Simulation summary

formula  symmetry  system  functional  remark  result  measured
scheelite SrWO4  I41/a  -  r2SCAN  -  formation energy -2.89 eV atom⁻¹  formation enthalpy -1639 kJ/mol (298 K, Barin's thermochemical tables)
KNaIn2Si2  P4mm  -  GAM  -  formation energy 0.24 eV atom⁻¹  -
PdCu4As  F-43m  -  r2SCAN-L  -  N(E) within ~0.2 eV of E$_{F}$ 0.448 states/eV per atom  -
ScAgZnSn  Pmmm  -  PET-OMat-S (machine-learned potential)  without LO-TO splitting  highest optical phonon frequency at Γ 229 cm^-1  -
Hf3 In1 N1  Cmcm  -  r2SCAN+SOC  -  N(E) within ~0.4 eV of E$_{F}$ 0.468 states/eV per atom  -
As1 Cd1 Ga1 S1  R3m  -  LDA  doubtful: it includes the strain energy of another functional's geometry  formation energy -0.49 eV atom⁻¹  -
Cl2 I4 K2 Ti1  C2/m  -  PET-OMat-S+D3(BJ) (machine-learned potential)  without LO-TO splitting  highest optical phonon frequency at Γ 353 cm^-1  -
Hf2 O8 Ta1 Y1  I$\bar{4}$m2  on the lattice of YGe2TaO8  HSE06  -  calculated bandgap energy 5.07 eV  -
Au1 In2 Pd1  P$\bar{3}$m1  -1.5% biaxial strain in the (0001) plane  LDA  -  N(E) within ~0.2 eV of E$_{F}$ 0.459 states/eV per atom; Fermi-surface average of v$_{F}$ 8.496 10⁵ m/s; E$_{strained}$ − E$_{unstrained}$ 4.867 meV atom⁻¹; average in-plane stress (tensile positive) -2.187 GPa  -
In1 O4 Rh1 Zn1  Imma  -  MACE-MPA-0 (machine-learned potential)  -  isotropic shear modulus μ (Hill approximation) 49.16 GPa; Hill-averaged Young's modulus 132.7 GPa; highest Gamma-point phonon wavenumber of the calculated cell 549.9 cm^-1; Poisson's ratio from the Hill-averaged bulk and shear moduli 0.350; longitudinal acoustic velocity (polycrystalline average) 5.652 km s⁻¹; speed of sound (shear waves, polycrystal) 2.716 km s⁻¹  -
Hf1 S8 Sn2 Zr1  I$\bar{4}$m2  -  rev-vdW-DF2  -  average volume per atom 23.8 Å3/atom  -
Co1 Nb2  I4/mcm  -  AM05  -  N(E) within ~0.2 eV of E$_{F}$ 0.900 states/eV per atom  -